{"compound": "As3Ga4P", "space_group": "Amm2", "system": "+3.6% axial strain in the [100] direction", "method": "GGA-PBE", "strain energy [meV atom⁻¹]": 9.294, "tension-positive uniaxial stress [GPa]": 3.568}
{"compound": "rhombohedral graphite (C)", "space_group": "R-3m", "system": "initial symmetry R-3m, configuration 2", "experiment": "volume = 8.74 Å³/atom (diffraction)", "method": "GFN1-xTB (tight binding)", "mean atomic volume [Å^3/atom]": 8.5}
{"compound": "H2LiN", "space_group": "P42/ncm", "method": "HSE06@PBE", "calculated min. direct gap [eV]": 4.881}
{"compound": "Ga4S2SeTe", "space_group": "P3m1", "method": "HSE06@PBE", "calculated min. direct gap [eV]": 1.060}